First-principles data

* PdS2Cl6 (P-1), at 1 GPa: HSE06+D3 longest Cl bond length in the first coordination shell 2.295 angstrom, relative change in volume ΔV/V<sub>0</sub> -7.681 %
* Ag<sub>2</sub>CuAl<sub>3</sub> (#65): PET-OMat-S (machine-learned potential) volume 16 A^3/atom
* La3P2O (Immm): HSE06 volume 24 A^3/atom
* Mo<sub>3</sub>Co<sub>2</sub>Ni (#187), at the lattice parameters of Mo<sub>3</sub>Ru<sub>2</sub>Ni: r2SCAN density of electronic states g(E) within roughly 0.2 eV on either side of the Fermi level 1.060 states/eV per atom, spin polarisation of the electronic states near the Fermi level -10.70 %, maximum local spin moment 1.527 Bohr magnetons
* Ti<sub>2</sub>Zn<sub>2</sub>C (#166): PBEsol bulk modulus K 117 GPa
* BaCaAuSb (#216): PBEsol elastic stiffness coefficient c<sub>44</sub> 8.21 GPa, Voigt-Reuss-Hill Poisson ratio ν<sub>VRH</sub> 0.355, isotropic aggregate V<sub>P</sub> 2.960 km s⁻¹, transverse sound velocity v<sub>t</sub> of the polycrystalline aggregate 1.405 km s⁻¹, Debye temperature derived from elastic moduli 152.1 K
* RuSn2 (I4/mcm): optB86b-vdW formation energy per atom -0.2 eV/atom
* MgAgLiSiSe3Te (P1, No. 1): PBEsol (remark: doubtful) harmonic mean of the directional hole effective masses 0.709 m0
* Mg<sub>4</sub>S<sub>2</sub>SeTe (#38): PBEsol volume 26 A^3/atom
* GaP (P-6m2): MS-B86bl density of electronic states g(E) within roughly 0.2 eV on either side of the Fermi level 0.377 states/eV per atom, ⟨v<sub>F</sub>⟩ 10.97 10⁵ m/s, ΔE relative to the ZB phase 583.2 meV per atom
* MgZn<sub>5</sub>S<sub>3</sub>Se<sub>3</sub> (#156), (0001) in-plane biaxial strain of -1.2%: r2SCAN strain energy per atom 2.687 meV per atom, average in-plane stress (tensile positive) -1.683 GPa
* CaHOBr (#186), at the lattice parameters of SrHOBr: PET-OMAD-S (machine-learned potential) (remark: without LO-TO splitting) highest-frequency Γ mode without LO–TO splitting 3577 cm⁻¹
* orthorhombic osmium diboride, (001) in-plane biaxial strain of -1%: HSEsol calculated band gap E<sub>g</sub> 0.0 eV [experiment: unstrained OsB2 (Pmmn): band gap 0 eV (a metal, no gap)]
* CoPt<sub>2</sub> (#71), at the lattice parameters of RhPt<sub>2</sub>: r2SCAN density of electronic states g(E) within roughly 0.2 eV on either side of the Fermi level 0.705 states/eV per atom, ⟨v<sub>F</sub>⟩ 4.556 10⁵ m/s, spin polarisation of the electronic states near the Fermi level -31.93 %, maximum local spin moment 2.262 Bohr magnetons
* HgMg<sub>5</sub>S<sub>3</sub>Se<sub>3</sub> (#156): PBEsol volume 25 A^3/atom
* LuScV<sub>2</sub>O<sub>8</sub> (#82): PBEsol one-third of the trace of the high-frequency dielectric tensor 5.750, polarization-averaged long-wavelength refractive index 2.398, refractive index difference n<sub>e</sub> − n<sub>o</sub> -0.149
* HfZrAg2Cu2Al2 (P-4m2), on the lattice of HfZrPd2Cu2Al2: HSE12s calculated band gap E<sub>g</sub> 0.0 eV
* AgCu (#221), at the lattice parameters of PdCu: PBEsol bulk resistivity at room temperature 2 μΩ-cm
* Li<sub>2</sub>InAsS<sub>4</sub> (#121): LDA formation energy per atom -0.7 eV/atom
* germanium antimonide (#225): HSE06 volume 24 A^3/atom
* Mg<sub>2</sub>ZnTe<sub>3</sub> (#164): r2SCAN density of electronic states g(E) within roughly 0.2 eV on either side of the Fermi level 0.118 states/eV per atom
* Sr<sub>2</sub>AuAs (#166): PET-MAD-S 1.6 (machine-learned potential) formation energy per atom -1.1 eV/atom
* yttrium oxysulfide (#164), at the lattice parameters of Bi<sub>2</sub>O<sub>2</sub>S: r2SCAN (remark: without LO-TO splitting) highest-frequency Γ mode without LO–TO splitting 433 cm⁻¹
* ordered Sn<sub>0.5</sub>Si<sub>0.5</sub>O<sub>2</sub> (#20): PBEsol (remark: without LO-TO splitting) highest-frequency Γ mode without LO–TO splitting 1035 cm⁻¹